Computed values

Ag5Li3 (P4/mmm), -1% biaxial strain in the (110) plane by DFT-r2SCAN → computed VBM–CBM gap 0.00 eV
trigonal Ti2W2STe7 (P3m1) by DFT-r2SCAN → computed VBM–CBM gap 0.00 eV
monoclinic Ge2BiO3 (C2/m) by revTPSS → computed VBM–CBM gap 0.00 eV
tetragonal mercurous iodide (I4/mmm) by vdW-DF-cx (remark: doubtful: it relaxed to a cell whose proportions differ from the given one's by over 8%) → computed VBM–CBM gap 0.64 eV; vs experimental value: band gap 2.37 eV (at 300 K, by optical absorption, on a single crystal)
orthorhombic HgZnMg2Te4 (Amm2) by vdW-DF-cx → computed VBM–CBM gap 0.99 eV
tetragonal BiMg5Ga2 (I4/mmm), (001)-plane biaxial strain: +1.6% by r²SCAN+rVV10 → computed VBM–CBM gap 0.00 eV
NbNi2Cu3Al2 (P3m1) by DFT-r2SCAN → computed VBM–CBM gap 0.00 eV
tungsten disulfide, two-dimensional crystal, under an in-plane biaxial strain of +0.5% by DFT (LDA) → computed VBM–CBM gap 1.64 eV
BaAgBiTe3 (P21/m) by ωB97X → computed VBM–CBM gap 5.51 eV
monoclinic Al2In3Sb3As2 (Cm), pressure: 1 GPa by PBE0 → computed VBM–CBM gap 1.49 eV
Sc4RuCo (I422), at 6 GPa by DFT-r2SCAN → computed VBM–CBM gap 0.00 eV
Ag2Rh5 (I4/mmm) by DFT-HSE06 → computed VBM–CBM gap 0.00 eV
monoclinic SnZnMn6 (Pm), pressure: 4 GPa by HISS → computed VBM–CBM gap 0.00 eV
rhombohedral MgH12TeO9 (R3) by GW (G₀W₀@HSE06) → computed VBM–CBM gap 7.19 eV
tetragonal Pd3W (P4/mmm) by DFT-HSE06 → computed VBM–CBM gap 0.00 eV
tetragonal Ni4ZrMg2Ge (P4/mmm) by PBEsol+DMFT → computed VBM–CBM gap 0.00 eV
4H hexagonal silver, uniaxial strain ∥ [0001]: -2% by SCC-DFTB (tight binding) → computed VBM–CBM gap 0.00 eV; vs experimental value: unstrained Ag (Fm-3m): band gap 0 eV (a metal, no gap)
WNi4Ag3 (I4/mmm), on the lattice of WPt4Ag3 by r²SCAN+rVV10 → computed VBM–CBM gap 0.00 eV
trigonal PdKCsSi2 (P3m1), lattice fixed to that of CsRbPdSi2 by LMBJ → computed VBM–CBM gap 0.86 eV
γ-magnesium hydride, uniaxial strain ∥ [010]: +0.8% by PBE0 → computed VBM–CBM gap 5.51 eV
trigonal Ti2ZrSr3O9 (P-3m1) by DD-RSH-CAM → computed VBM–CBM gap 4.77 eV
trigonal Sn4HfS8Se2 (P3m1) by DFT-HSE06 → computed VBM–CBM gap 1.35 eV
La3Pd4Cu4 (Immm), +1.5% uniaxial strain along [100], other dimensions held by DFT-HSE06 → computed VBM–CBM gap 0.00 eV
trigonal W3S2Se2Te2 (P3m1), ordering with P3m1 symmetry, 8% of pairs unlike by evGW0@PBEsol → computed VBM–CBM gap 1.00 eV
rhombohedral Ge3Bi2Te6 (R3m), uniaxial strain ∥ [11-20]: -0.75% by rVV10 → computed VBM–CBM gap 0.00 eV; vs experimental value: unstrained Ge3Bi2Te6 (R-3m): band gap 0.24 eV (0 K)
anti-NiAs-type niobium nitride, uniaxial strain ∥ [11-20]: -1.5% by DFT-r2SCAN → computed VBM–CBM gap 0.00 eV; vs experimental value: unstrained NbN (phase not stated): band gap 0 eV (a metal, no gap)
monoclinic Cd5CaSe6 (C2/m), lattice fixed to that of CaMg5Se6 by DFT-PBEsol → computed VBM–CBM gap 0.21 eV
triclinic C36H30N4 (P-1) by HSE06+D3(BJ) (remark: doubtful: the cell isn't fully relaxed) → computed VBM–CBM gap 1.12 eV
Nb2Os3Sn2 (R3m) by SCAN+rVV10 → computed VBM–CBM gap 0.32 eV
monoclinic C10H2I2O2S2 (P21/c), pressure: 3 GPa by optB88-vdW → computed VBM–CBM gap 0.56 eV
Ba2Zn2AsSbF2 (P4mm) by DFT-PBEsol → computed VBM–CBM gap 0.00 eV
SrPtH4 (Immm), +3.38% shear strain between [001] and [100] by DFT-HSE06 → computed VBM–CBM gap 2.48 eV